formula, space group, theory, longitudinal sound speed [km s⁻¹], shear-wave speed [km s⁻¹], T_Debye [K], lab value
α-CuInSe₂, -, vdW-DF2, 3.63, 1.89, 204, "longitudinal speed of sound 3.77 km/s (diamond-like, literature experiment), transverse speed of sound 2.1 km/s (diamond-like, literature experiment), Debye temperature 218 K (chalcopyrite)"
Cs, Fm3̄m, vdW-DF2, 1.28, 0.614, 41.9, "Cs (Im-3m): transverse speed of sound 590 m/s (295 K); Cs (bcc, Im-3m): longitudinal speed of sound 1090 m/s (293 K), Debye temperature 40 K"
LiSn₂As₂ (lithium tin arsenide), R3̄m, PBE, 3.25, 1.75, 193, -
BiCuOSe, P4/nmm, vdW-DF2, 3.22, 1.41, 166, "longitudinal speed of sound 3290 m/s, or 3.29 km/s, transverse speed of sound 1900 m/s, Debye temperature 243 K (polycrystal, from elastic constants, from ultrasonic speeds of sound)"
full-Heusler Ni2HfSn, Fm-3m, BEEF-vdW, 4.43, 2.11, 278, Debye temperature 280 K (Heusler)
orthorhombic NdGaO₃, -, BEEF-vdW, 5.96, 3.23, 465, "Debye temperature 514.2 K (77 K, from elastic constants, ultrasonic elastic constants)"
La₂O₂(SO₄), C2/c, optB86b-vdW, 5.52, 2.77, 385, "Debye temperature 360 K (powder, calorimetric, common value for Y, La and Eu compounds, +/-50 K, heat-pulse calorimetry)"
beta′-CuZn, -, BLYP, 3.91, 1.60, 176, "Debye temperature 252 K (β' (CsCl type), from Mössbauer second-order Doppler shift, about 49 at.% Zn, 67Zn Mössbauer second-order Doppler)"